First-principles data

When Cu₆InSn (space group P-6m2, hexagonal) is calculated with PET-OMat-S (machine-learned potential), the atomic volume is 14 A^3/atom.
When Nb₂CN (space group P-3m1, trigonal) is calculated with PET-OMat-S (machine-learned potential), the atomic volume is 11 A^3/atom.
We ran vdW-DF2 on γ′-AlCo₃ (spins parallel) and found that its atomic volume is 12 A^3/atom.
We ran DFT (r2SCAN) on AuGeSb (space group F-43m, cubic) (+2% uniaxial strain along [110]) and found that its atomic volume is 23 A^3/atom.
When InGa₄P₂As₃ (space group Imm2, orthorhombic) (-3% uniaxial strain along [010]) is calculated with hybrid DFT (HSE06), the atomic volume is 22 A^3/atom.
When Ba₂CoNaN (space group P4/mmm, tetragonal) is calculated with PET-OMat-S (machine-learned potential), the atomic volume is 26 A^3/atom.
We ran PET-MAD-S 1.6 (machine-learned potential) on Hf₅Sc₂N₃ (space group R-3m, rhombohedral) and found that its atomic volume is 16 A^3/atom.
When Sr2Mg5Si3 (space group P4mm) is calculated with PET-MAD-S 1.6 (machine-learned potential), the atomic volume is 24 A^3/atom.
We ran DFT (r2SCAN) on Zr₂NbW₈ (space group C2/m, monoclinic) (at 6 GPa) and found that its atomic volume is 17 A^3/atom.
When Zn2SiO4-V (space group Imma) (-1.5% biaxial strain in the (001) plane) is calculated with hybrid DFT (HSE06), the atomic volume is 10 A^3/atom. Experiment gives unstrained Zn2SiO4 (Imma) a volume of 9.90 Å³/atom (diffraction).
When Ag3Ni4Si (space group P4/mmm) (at 9 GPa) is calculated with GAM, the atomic volume is 13 A^3/atom.
When B2 CoGa (space group Pm-3m) (at 5 GPa) is calculated with CHGNet 0.3.0 (machine-learned potential), the atomic volume is 12 A^3/atom. In experiments on CoGa (Pm-3m) at ambient pressure, the volume is 11.98 Å³/atom (diffraction).
When Ga₄Al₃N₃As₄ (space group Imm2, orthorhombic) (+3% biaxial strain in the (010) plane) is calculated with DFT (r2SCAN), the atomic volume is 18 A^3/atom.
When TiMo3Al8 (space group Pm) is calculated with DFT-PBEsol, the atomic volume is 16 A^3/atom.
We ran r2SCAN+SOC on Hf₂V₃Rh (space group R-3m, rhombohedral) (-0.5% biaxial strain in the (0001) plane) and found that its atomic volume is 16 A^3/atom.
When CuRh₅Al₉ (space group R3, rhombohedral) (at 9 GPa) is calculated with DFT-PBEsol, the atomic volume is 14 A^3/atom.
We ran PET-MAD-S 1.6 (machine-learned potential) on PbFCl-type BaFI and found that its atomic volume is 29 A^3/atom. In the lab, BaFI (P4/nmm) shows a volume of 28.74 Å³/atom (diffraction).
We ran rVV10 on In₄Sn₃PbTe₄ (space group Pm, monoclinic) and found that its atomic volume is 38 A^3/atom.
When Cs2SnCl5Br (space group I4mm) is calculated with PET-MAD-S 1.6 (machine-learned potential), the atomic volume is 33 A^3/atom.
We ran DFT (r2SCAN) on La₂Fe₂Al₂C (space group C2/m, monoclinic) and found that its atomic volume is 19 A^3/atom.
When CsAcTe₂ (space group P6₃/mmc, hexagonal) is calculated with DFT (r2SCAN), the atomic volume is 47 A^3/atom.
When Ba₂C₂Cl (space group C2/c, monoclinic) is calculated with DFT-PBEsol, the atomic volume is 25 A^3/atom.
When IrNiSi (space group P4/nmm, tetragonal) (at 1.5 GPa) is calculated with DFT-PBEsol, the atomic volume is 12 A^3/atom.
When Ta₃Ti₂W₃ (space group Immm, orthorhombic) is calculated with PET-MAD-S 1.6 (machine-learned potential), the atomic volume is 17 A^3/atom.